- RuAsSe (P2₁/c, no. 14): HSE06 calculated electronic band gap 1.24 eV
- CaFeOS (P2₁, no. 4), (100) in-plane biaxial strain of -2.4%: HSE06 calculated electronic band gap 3.05 eV; vs measured: unstrained CaFeOS (polar hexagonal layered, CaZnOS type, P63mc): band gap = 1.43 eV (powder, diffuse reflectance UV-visible spectroscopy)
- Ni2CuIn (P4/mmm), on the lattice of Pd2CuIn: OFR2 calculated electronic band gap 0.00 eV
- CsBr₂ (C2/m, no. 12), with the lattice vectors of FrBr₂: HSE06 calculated electronic band gap 3.31 eV
- Ta₂CSi (Pmn2₁, no. 31): HSEsol+SOC calculated electronic band gap 0.00 eV
- LaInSc₂Te₂ (P4mm, no. 99): PBEsol calculated electronic band gap 0.00 eV
- AgAl₂S₃I (Cm, no. 8): HSE06 calculated electronic band gap 2.87 eV
- ZrTeHBr (R3m, no. 160): HSE06+D3(BJ) calculated electronic band gap 1.94 eV
- K₂PtTe₂ (Cmc2₁, no. 36): PBE0-1/3+SOC calculated electronic band gap 2.98 eV
- Cu₃AsSe₃S (R3m, no. 160): HSE12 calculated electronic band gap 0.00 eV
- zinc blende SiGe, [110] axis strained uniaxially by +0.5%: HSEsol calculated electronic band gap 1.00 eV; vs measured: Si0.5Ge0.5 (alloy, amorphous): optical gap = 1.45 eV (film, hydrogenated a-Si,Ge:H, about 50 at.% Ge, glow discharge, Tauc plot)
- CaAuZn₂Si (I4mm, no. 107): optB88-vdW calculated electronic band gap 0.00 eV
- Mg₃Hg₃S₄Se₂ (P3m1, no. 156), with the lattice vectors of Cd₃Hg₃S₄Se₂: B3PW91 calculated electronic band gap 1.14 eV
- SnGeSi4 (P3m1): TASK calculated electronic band gap 0.65 eV
- V2TiSiC4 (P3m1): HSE06 calculated electronic band gap 0.00 eV
- CdY₂Ag (P4/mmm, no. 123), (001) in-plane biaxial strain of -1.2%: HSE06 calculated electronic band gap 0.00 eV